With r2SCAN, we obtain for ordered NbVSi2As1.5P0.5 (#107) a bulk elastic modulus of 162 GPa.
Calculations on intermetallic HfCoGa2 (#63) with PET-OMat-S (machine-learned potential) yield a formation enthalpy of -0.5 eV/atom.
Calculations on AgCuNiO2 (Pnma) with r2SCAN yield a maximum local spin moment of 0.940 μB.
With SCAN, we obtain for BeO (P42/mnm) (+3% biaxial strain in the (100) plane, other dimensions held) an onset of the high-absorption region (α ≥ 10/μm) of 8.269 eV, a reflectance R at λ = 589 nm of 6.389 %, a refractive index at 589 nm of 1.677, an imaginary refractive index (589 nm) of 0.000, a refractive index at 193 nm of 1.824 and an imaginary refractive index (193 nm) of 0.000. Measurements on unstrained BeO (phase not stated) find a refractive index of 1.73 (at 589 nm, mean index).
With HISS+SOC, we obtain for 2H-TaSe2 (P63/mmc) (-3% uniaxial strain along [11-20]) a calculated energy gap of 0.0 eV. Measurements on unstrained TaSe2 (P63/mmc) find a band gap of 0 eV (a metal, no gap).
With HSE06+D3, we obtain for C4H4N6S5 (#14) a calculated energy gap of 1.9 eV.
With r²SCAN+D3(BJ), we obtain for CsCuAs (cesium copper arsenide) (#12) (-0.5% biaxial strain in the (100) plane) (remark: doubtful: the k-mesh, or the interpolation on it, may be too coarse) a strain energy of 0.369 meV atom⁻¹ and a mean in-plane stress (negative in compression) of -0.291 GPa.
With r2SCAN, we obtain for WMo2Co2 (I4mm) a unit-cell parameter a of 3.121 Å, a c-axis length of 14.10 Å, a crystal density of 11.94 g cm⁻³ and an average nearest-neighbor distance of 2.574 Å.